Simulation summary

Crystal; Symmetry; Method; Remark; Result; observed
PtSr2Zn; No. 160; LDA; -; theoretical band gap 0.0 eV; -
B2KLiO4; No. 82; LDA; -; "mean electronic relative permittivity 3.038; long-wavelength refractive index (mean over directions) 1.743; birefringence (extraordinary less ordinary index) -0.010"; -
S2Se4Sn2Zr; No. 156; r²SCAN; doubtful: it includes the strain energy of another functional's geometry; formation energy -0.9 eV/atom; -
As2BaMg2O8; No. 148; r2SCAN+D4; -; hole mass (harmonic mean over directions) 1.910 m_e; -
Mg2GeSe4; I-42m; HSE06; -; volume 28 Å³/atom; -
IO3Rb; No. 161; HSE06; -; theoretical band gap 4.0 eV; IO3Rb (R3m): optical gap = 4.0 eV (at an unstated temperature)
In2SbAsS6; Pmn21; PBEsol+D3; doubtful; hole mass (harmonic mean over directions) 0.892 m_e; -
CNbTi2; No. 12; rev-vdW-DF2; -; volume 14 Å³/atom; -